Simulation summary

Ga5N4P in I-4m2, no. 119, -0.5% (001) biaxial strain
functional: GGA-PBEsol
mean atomic volume: 12.8 Å³ per atom

indium arsenide in Fm-3m, no. 225, lattice parameters set to InSb values
functional: GGA-PBEsol
density of states within about 0.2 eV of the Fermi energy: 0.738 states/eV per atom
average Fermi velocity: 7.531 10⁵ m/s

Ca5S4Se in C2/m, no. 12
functional: GGA-PBEsol
mean atomic volume: 23.0 Å³ per atom

YHfFe2CGe2 in Cm, at 7.5 GPa
functional: r²SCAN
longest Y–neighbour distance in the first coordination sphere: 2.540 angstrom
volume change: -4.321 %

Ca3SiO in Imma, -4.5% biaxial strain in the (010) plane
functional: GGA-PBEsol
mean atomic volume: 18.9 Å³ per atom
measured: unstrained Ca3SiO (Pnma): volume = 20.98 Å³/atom (diffraction)

ZnCa3O in Pm-3m, no. 221, +1% (110) biaxial strain
functional: MACE-MPA-0 (machine-learned potential)
mean atomic volume: 23.1 Å³ per atom

CaTiF6 in Fm-3m
functional: LAK
calculated min. direct gap: 5.509 eV

InLaCa2Si in I4mm, no. 107
functional: optB86b-vdW
remark: doubtful: it includes the strain energy of another functional's geometry
formation energy: -0.39 eV atom⁻¹

B11 TiAu in P4/nmm, +1.6% uniaxial strain along [001]
functional: r2SCAN-L
density of states within about 0.2 eV of the Fermi energy: 0.515 states/eV per atom
average Fermi velocity: 4.061 10⁵ m/s
total energy per atom referenced to zero strain: 0.905 meV atom⁻¹
stress along the uniaxial loading direction (positive for tension): 1.151 GPa

Co4NbTa in P-3m1, no. 164, P-3m1 ordered phase, 38% dissimilar pairs
functional: r²SCAN
crystal density: 10.90 g/cm^3
avg. NN distance rNN: 2.500 angstrom
unit cell dimension a: 4.788 angstrom
unit-cell parameter c: 15.64 angstrom

Ti4CoNi3Si4 in Pm
functional: r²SCAN
smallest first-neighbour distance of titanium: 2.565 angstrom
longest Ti–neighbour distance in the first coordination sphere: 2.901 angstrom

BiIn5Au6 in R32, no. 155, +4.5% axial strain along [1-100] at fixed cross-section
functional: r2SCAN+SOC
density of states within about 0.4 eV of the Fermi energy: 0.379 states/eV per atom